Computed values

thallium neptunium sulfide (Tl8NpS6) (space group R-3) / HSE / theoretical Eg: 1.75 eV
RbAuSeS2 (space group C2/c) / HSE / theoretical Eg: 2.34 eV
C4H6N4O (space group P2_1/c) / r2SCAN+rVV10 / theoretical Eg: 3.81 eV
barium rhodium fluoride (BaRhF5) (space group C2/c) / HSE / theoretical Eg: 2.87 eV
C17H16ClNO2 (space group P-1) / HSE / theoretical Eg: 3.63 eV
RbSr(CO3)F (space group P-6m2) / GW (G₀W₀@r2SCAN) / theoretical Eg: 7.59 eV
LaPd4CuSn2 (space group R-3m) / r²SCAN / theoretical Eg: 0.00 eV
Sc4Ir3Pd intermetallic (space group P4/mmm) / r²SCAN / theoretical Eg: 0.00 eV
lead bismuth nickel oxide (PbBi2NiO6) (space group R3) / HSE / theoretical Eg: 3.01 eV
Li2SrSiSe4 (space group I-42m) / HSE / theoretical Eg: 2.84 eV
CsRbGeTeS2 (space group C2/m) / HSE / theoretical Eg: 2.52 eV
Cs3Ca2PuO6 (space group C2/m) / HSE / theoretical Eg: 2.81 eV
cadmium protactinium plutonium oxide (CdPaPuO6) (space group P4_2nm) / HSE / theoretical Eg: 2.99 eV
ZnInAlTe2Se2 (space group C2) / r2SCAN+rVV10 / theoretical Eg: 1.49 eV
Ti2O(PO4)2 (space group P-1) / HSE / theoretical Eg: 4.80 eV
sodium lithium lutetium fluoride (NaLiLu2F8) (space group Cmcm) / HSE / theoretical Eg: 9.54 eV
tantalum niobium selenide (TaNbSe3) (space group Ama2) / HSE / theoretical Eg: 0.00 eV
chromium iron silicide (Cr3Fe2Si2) (space group R3m) / r²SCAN / theoretical Eg: 0.00 eV
rubidium indium bromide (RbIn5Br6) (space group C2/m) / HSE / theoretical Eg: 2.14 eV
Na2SO3 (space group P-3) / r²SCAN / theoretical Eg: 5.40 eV
Rb3(B12H12)At (space group R-3m) / HSE / theoretical Eg: 5.25 eV
C12H17Cl2N2O3Re (space group P1) / HSE / theoretical Eg: 2.62 eV
K4CePa3N8 (space group R-3m) / HSE / theoretical Eg: 0.11 eV
MgV6O5F19 (space group P1) / HSE / theoretical Eg: 2.73 eV
lanthanum yttrium titanium oxide (LaYTi2O6) (space group Pmc2_1) / HSE / theoretical Eg: 2.16 eV
AgZnScF6 (space group P-31c) / HSE / theoretical Eg: 4.75 eV
AgGaGeSe4 (space group I-4) / HSE / theoretical Eg: 2.22 eV; vs lab value: Ag0.5Ga0.5Ge0.5Se2 (alloy, I-42d): band gap = 1.86 eV
Ti2CoPd9 intermetallic (space group P4/mmm) / r²SCAN / theoretical Eg: 0.00 eV
BaNiF4 (space group Cmc21) / HSE / theoretical Eg: 6.17 eV
CaZrCu4Al2 (space group P-6m2) / r²SCAN / theoretical Eg: 0.00 eV
SrAg3In9 intermetallic (space group C2/m) / r²SCAN / theoretical Eg: 0.00 eV
cesium potassium rhodium iodide (Cs2KRhI6) (space group Fm-3m) / r2SCAN+rVV10 / theoretical Eg: 1.29 eV